Computed values

According to r2SCAN+rVV10, ScYAl2O6 (P4/mmm) (remark: doubtful: it includes the strain energy of another functional's geometry) has a formation energy of -3.46 eV atom⁻¹. At the r2SCAN level, Ta$_{3}$Ge$_{4}$Si$_{2}$ (No. 21) ([001] axis strained uniaxially by +1%) shows an average volume per atom of 15.6 Å3/atom. At the PET-OMat-S (machine-learned potential) level, Na$_{2}$O (disodium oxide) (No. 224) (remark: without LO-TO splitting) shows a highest Γ-point phonon frequency of 419 cm⁻¹. According to LDA, ScGe$_{2}$SbTe$_{5}$ (No. 156) (remark: doubtful: it includes the strain energy of another functional's geometry) has a formation energy of -0.39 eV atom⁻¹. According to r2SCAN+D3(BJ)-ATM, SnIn$_{2}$ZnO$_{6}$ (No. 187) (under 1.5 GPa) has an average volume per atom of 12.5 Å3/atom. At the PBEsol level, Si$_{3}$As$_{4}$ (No. 159) (-3.6% equibiaxial strain in (0001)) shows a strain along the (0001) plane normal of 2.056 %. At the PET-MAD-S 1.6+D3(BJ) (machine-learned potential) level, In$_{6}$SbAs$_{5}$ (No. 156) ([0001] axis strained uniaxially by -3%) shows an average volume per atom of 28.5 Å3/atom. At the PBEsol level, berthierite (FeSb2S4) (Pnma) (remark: doubtful: the gap is so narrow that the bands may be crossed or inverted) shows a calculated smallest valence-to-conduction band gap at the same k-point of 0.435 eV. According to PBEsol, Ti$_{2}$LaKO$_{6}$ (No. 121) ([001] axis strained uniaxially by -1%) has a lattice constant a of 5.483 Å, a lattice parameter c of 7.773 Å, a crystal density of 5.256 g cm⁻³, a nearest-neighbor distance averaged over all atoms of 2.074 Å, a shortest O–neighbor distance in the first coordination shell of 1.943 Å and a longest O bond length in the first coordination shell of 1.959 Å. According to PBE+U, Mn3CuV2O9 (P3c1) has a formation energy of -2.04 eV atom⁻¹. At the LDA level, TaScLi$_{2}$ (No. 25) ([100] axis strained uniaxially by +0.75%) shows a longest Ta bond length in the first coordination shell of 3.085 Å and an average strain perpendicular to the loading direction of -0.226 %. At the PET-OMat-S (machine-learned potential) level, SnCoNa$_{2}$O$_{4}$ (No. 12) (+2% equibiaxial strain in (001)) shows an E(ε) − E(0) of 5.435 meV/atom and an average of the two in-plane principal stresses (tension taken as positive) of 3.527 GPa. According to LDA, InBN$_{2}$ (No. 8) has an electronic DOS in a window of about ±0.4 eV centered on the Fermi energy of 0.072 states/eV per atom. According to PBEsol, Li2TaNbO6 (R3) (+3.38% shear strain between [11-20] and [0001]) has a calculated E$_{gap}$ of 3.44 eV. At the PBE level, MnP-type palladium monosilicide (No. 62) shows an average volume per atom of 15.0 Å3/atom. As measured, it has a volume of 14.51 Å³/atom (diffraction). According to revTPSS, AlGaNAs (No. 187) has an average volume per atom of 16.6 Å3/atom.